First-principles data

Compound & Symmetry & Case & lab value & Method & Remark & Result \\
\hline
chalcopyrite ZnSiN2 & - & - & - & GAM & - & hole mass (harmonic mean over directions) 1.271 m_e \\
Y2S3 & P-3m1 & - & Y2S3 (P21/m): refractive index = 2.61 (at 589 nm, only one index listed) & PBEsol & - & lowest optical phonon at the zone centre (negative if imaginary) 91.07 cm⁻¹; mean electronic relative permittivity 7.467; long-wavelength refractive index (mean over directions) 2.733 \\
LiBr2 & P-1 & - & - & mTASK & - & theoretical smallest direct gap 2.931 eV \\
FrCdICl2 & P4/mmm & - & - & optPBE-vdW & - & transverse speed of sound in a polycrystal 1.589 km/s; elastic Debye temperature 161.3 K \\
chalcopyrite SnCdAs2 & - & (100)-plane biaxial strain: -1.5%, cell clamped out of plane & - & PBEsol & without LO-TO splitting & top optical phonon 232 cm-1 \\
Sn3PO4F3 & R3 & - & band gap = 4.31 eV (powder, 295 K, diffuse reflectance) & LDA & - & theoretical smallest direct gap 3.805 eV \\
tetragonal CoFe & - & - & CoFe (Pm-3m): saturation moment per atom = 2.5 μB (0 K) & PBEsol+SOC & - & net moment 2.3 μB/atom \\
Ga5In3Se5S3 & P3m1 & - & - & r2SCAN+rVV10 & - & theoretical band gap 1.2 eV \\
PtHf2S6 & P-3m1 & -2% [11-20] uniaxial strain & - & rVV10 & - & volume 21 Å³/atom \\
PtTiZr & I4mm & - & - & PET-OMat-S (machine-learned potential) & - & energy of formation -0.7 eV/atom \\
IrGe & P2_13 & - & IrGe (orthorhombic MnP-type, Pnma): Debye temperature = 158 K (ceramic, calorimetric, low-temperature specific heat fit below 6 K) & HSE06 & - & Poisson's ratio (Hill average) 0.378; longitudinal speed of sound in a polycrystal 4.589 km/s; transverse speed of sound in a polycrystal 2.030 km/s; elastic Debye temperature 280.8 K \\
AuIn2 & Fm-3m & - & volume = 22.91 Å³/atom (diffraction) & optB88-vdW & - & volume 25 Å³/atom \\